monoclinic Fe7Ni3 (C2/m, No. 12), uniaxial strain ∥ [001]: +2%, transverse dimensions constant
functional: BEEF-vdW
net magnetization: 1.9 Bohr magnetons per atom
measured: unstrained Fe0.7Ni0.3 (alloy): saturation moment per atom = 2.272 μB (2 K, mean moment, mainly bcc with minor fcc before annealing)

monoclinic BiNbO4 (C2/c, No. 15), biaxially strained by +1.5% in the (010) plane, cell otherwise fixed
functional: HSE06 hybrid DFT
computed lowest direct band-gap energy E_dir: 3.994 eV
elastic strain energy: 6.217 meV per atom
avg. in-plane stress (+ = tension): 5.249 GPa
measured: BiNbO4 (P-1): optical gap = 3.36 eV (at an unstated temperature, by diffuse reflectance, on a polycrystal)

Fe3AlGe2 (P6/mmm)
functional: r2SCAN meta-GGA
remark: doubtful
V/N: 15 Å³ per atom

TiAl2 (Cmmm), +1.5% biaxial strain in the (100) plane
functional: PET-OMat-S (machine-learned potential)
V/N: 16 Å³ per atom
measured: unstrained TiAl2 (Cmmm): volume = 16.09 Å³/atom (diffraction)

trigonal LiNaTe2Zn (P3m1, No. 156)
functional: optB88-vdW+U
computed lowest direct band-gap energy E_dir: 0.967 eV

monoclinic Cr2S6Ti (C2/m, No. 12), +1.5% [010] uniaxial strain
functional: PBEsol+DMFT
highest long-lived on-site d-electron moment in the paramagnetic (PM) phase: 2.555 μ_B
instantaneous d-shell moment (maximum over sites): 2.948 μ_B

Cs2KInF6 (Fm-3m), on the lattice of Cs2KNiF6
functional: LDA+U
computed band gap: 5.9 eV

Mg2C (Fm-3m)
functional: PET-OMAD-S (machine-learned potential)
V/N: 13 Å³ per atom

hexagonal Au6GaZn (P-6m2, No. 187)
functional: r2SCAN meta-GGA
density of states N(E) averaged over approximately EF ± 0.2 eV: 0.309 states/eV per atom

LiLuNiGe (F-43m), on the lattice of LiLuNiSi
functional: LAK
computed band gap: 0.7 eV

tetragonal Ni2Rh5Ti (I4/mmm, No. 139)
functional: r2SCAN meta-GGA
formation energy per atom: -0.3 eV/atom

tetragonal Au2SbSn (P4/mmm, No. 123), -0.8% [110] uniaxial strain
functional: revTPSS
V/N: 22 Å³ per atom

monoclinic MgSe3Sn2 (C2/m, No. 12), ordered, space group C2/m
functional: CAM-B3LYP
remark: doubtful: it includes the strain energy of another functional's geometry
relative energy E_rel (reference: Immm ordering): -3.888 meV per atom

FrNa2Ag3Sb2 (R-3m)
functional: DFT (PBEsol)
remark: without LO-TO splitting
highest optical phonon frequency at Γ: 215 cm^-1

monoclinic Fe2Pt2V (C2/m, No. 12), +2% [010] uniaxial strain
functional: DFT (PBEsol)
remark: doubtful
net magnetization: 0.9 Bohr magnetons per atom

monoclinic AsSr (C2/m, No. 12)
functional: r2SCAN meta-GGA
V/N: 34 Å³ per atom